Simulation summary

Calculations on ordered SrS₀.₂Se₀.₈ (space group I4/mmm) with PBEsol yield a bulk modulus B of 47 GPa.
Calculations on WC-type CMo ((101̄0) plane strained biaxially by +2%) with r²SCAN (remark: without LO-TO splitting) yield a highest phonon wavenumber at q = 0 (without LO–TO splitting) of 575 cm⁻¹.
Calculations on HgSTe₃Zn₃ (space group R3m) with r²SCAN yield a min. optical phonon freq. at Γ (imag. as negative) of 21.33 cm⁻¹.
Calculations on K2RuO2F (space group P-3m1) with HSE06 (remark: doubtful) yield a theoretical E_gap of 1.3 eV.
Calculations on BaCl₃S₃Sr₂Tl₃ (space group Cm) with r2SCAN+SOC yield a theoretical E_gap of 2.9 eV.
With B3LYP, we obtain for O₅Sc₂Sr₂ (space group P4/mmm) (with the lattice vectors of Ba₂Sc₂O₅) a theoretical lowest direct band-gap energy E_dir of 3.749 eV.
Calculations on ScGaAl2N4 (space group R3m) (+1.5% biaxial strain in the (0001) plane) with DD-r2SCANH yield a theoretical lowest direct band-gap energy E_dir of 4.252 eV.
Calculations on Ba₃Cr₂S₆ (space group I4/mmm) with PBEsol+DMFT yield a theoretical E_gap of 0.0 eV.
With RPA@r2SCAN, we obtain for AlCoSi (space group F4̄3m) an enthalpy of formation of -0.3 eV/atom.
With LDA, we obtain for C₂NaPtRb (space group P3m1) (remark: doubtful) a mh* (harmonic average over directions) of 0.476 m_e.
With HSE06+BSE, we obtain for Cl₆Rb₂Se (space group Fm3̄m) a lowest direct exciton binding energy of 1.031 eV and a lowest dipole-allowed exciton energy of 2.718 eV.
Calculations on Br₆CsIn₂Rb (space group Cm) with PET-OMAD-S+D3(BJ) (machine-learned potential) yield an enthalpy of formation of -1.4 eV/atom.
Experiment gives unstrained O2Sn (P42/mnm) a band gap of 3.5 eV (approximate). With HSE06, we obtain for pyrite-type O₂Sn ([110], [001] shear strain component = +0.75%) a theoretical lowest direct band-gap energy E_dir of 2.763 eV, a strain-induced change in total energy of 0.243 meV per atom and a τ of 0.946 GPa.
With AM05, we obtain for AlAu₂Cu (space group P4/mmm) an average DOS within approximately ±0.2 eV of the Fermi level of 0.267 states/eV per atom and a ⟨vF⟩ of 10.93 10⁵ m/s.
Calculations on Al₂BGaSb₄ (space group P3m1) with PBEsol (remark: metallic, and in good metals electrons carry most of the heat; the lattice part leaves out scattering by electrons, so may be too high) yield a min. optical phonon freq. at Γ (imag. as negative) of 36.76 cm⁻¹, a mean phonon thermal conductivity κph at a temperature of 300 K of 14.62 W/m·K, a κph(300 K) perpendicular to the c axis of 16.48 W/m·K and a mean κ_lat of the monoisotopic crystal at room temperature of 14.97 W/m·K.
With PBEsol+D3(BJ), we obtain for AlAsInP (space group R3m) ((0001) plane strained biaxially by +2%) a strain-induced change in total energy of 8.766 meV per atom and a mean in-plane stress (negative in compression) of 2.928 GPa.
With HSE06, we obtain for TaN (space group P-62m) (at 6 GPa) a min. optical phonon freq. at Γ (imag. as negative) of 156.4 cm⁻¹.
With HSE06, we obtain for AuB (space group I4/mmm) (remark: without LO-TO splitting) a highest phonon wavenumber at q = 0 (without LO–TO splitting) of 926 cm⁻¹.
With HSE06, we obtain for AuCuZn₂ (space group Pmmn) an enthalpy of formation of -0.2 eV/atom.
With PBEsol, we obtain for Al₂SiTe (space group I4̄2d) ([001], [100] shear strain component = +1.5%) a strain-induced change in total energy of 0.674 meV per atom and a τ of 0.550 GPa.
Measurements on Br2Pb (Pnma) find an optical gap of 3.97 eV (8 K, polarized reflectance). With WC, we obtain for cotunnite-type Br₂Pb (space group Pnma) a theoretical lowest direct band-gap energy E_dir of 3.120 eV.
With HSE06, we obtain for MgMoIr2 (space group P4/mmm) (remark: doubtful: it includes the strain energy of another functional's geometry) an enthalpy of formation of -0.4 eV/atom.
Calculations on Al₃AuCaGe₂La₂ (space group Amm2) with r²SCAN yield an atomic volume of 23 Å³ per atom.
With DD-r2SCANH+SOC, we obtain for HgGa4P4Se (space group R3m) (-0.75% biaxial strain in the (0001) plane) a theoretical E_gap of 1.6 eV.
With PBEsol, we obtain for Ca₂GaNRh (space group P4/mmm) an enthalpy of formation of -0.6 eV/atom.
Calculations on CoNi₅ (space group Cmmm) with PBEsol yield an average DOS within approximately ±0.2 eV of the Fermi level of 1.355 states/eV per atom, a degree of spin polarisation around EF of -76.69 %, a modulus of rigidity (Hill average) of 115.0 GPa, an E_VRH of 296.0 GPa, a max. atomic spin moment ms of 1.753 μB and a polycrystalline Poisson's ratio ν (Hill average) of 0.287.
Experiment gives FePd3 (phase not stated) a saturation moment per atom of 1.09 μB (atomically ordered, extrapolated to 0 K and infinite field, magnetic induction). With vdW-DF-cx, we obtain for FePd3 (space group R-3m) a total magnetic moment per atom of 1.1 μB per atom.
Calculations on Hg₇Se₄Te₃ (space group R3m) (with the lattice vectors of Pb₇Se₄Te₃) with HISS yield a theoretical E_gap of 0.0 eV.
With PET-MAD-S 1.6 (machine-learned potential), we obtain for Ag4Au2TaNbSe4S4 (space group Pmm2) an atomic volume of 28 Å³ per atom.
Calculations on InO₂Rb (space group R3m) with HSEsol yield a conduction-band effective mass of 0.29 m_e.
Calculations on Al₄IrPd₃ (space group P4/mmm) with MACE-MPA-0 (machine-learned potential) yield an atomic volume of 14 Å³ per atom.
With HSE06, we obtain for CdPb₃Rh₂ (space group Fmmm) an average DOS within approximately ±0.2 eV of the Fermi level of 0.553 states/eV per atom.